DFT results

formula	space group	case	functional	result	experiment
SiSI2	C2/m	-1.5% strain applied along the [010] axis	DFT (PBE)	density of states N(E) averaged over approximately EF ± 0.2 eV 0.412 states/eV per atom	-
SnTiO3	Amm2	at 2.5 GPa	DFT (PBEsol)	unit-cell edge length a 3.830 angstrom; lattice parameter b 5.563 angstrom; c-axis lattice parameter 5.701 angstrom; volumetric mass density 5.866 g/cc; mean NN distance 1.927 angstrom; maximum first-shell bond length around tin 2.477 angstrom	-
Pb3STe2	I4/mmm	biaxial ε∥ = +1.6%, (001) plane	PET-OMat-S (machine-learned potential)	strain-induced change in total energy 5.282 meV atom⁻¹; mean biaxial stress (tension positive) 1.536 GPa	-
cubic Mg2Si	-	-	DFT (r2SCAN)	melting point 1415 K; Poisson's ratio (Hill) 0.162; polycrystalline longitudinal elastic wave velocity vl 7.981 km/s; vt (polycrystal) 5.069 km/s; Debye temperature derived from elastic moduli 600.5 K	melting point 1375 K, Poisson's ratio 0.18, Debye temperature 450 K (300 K)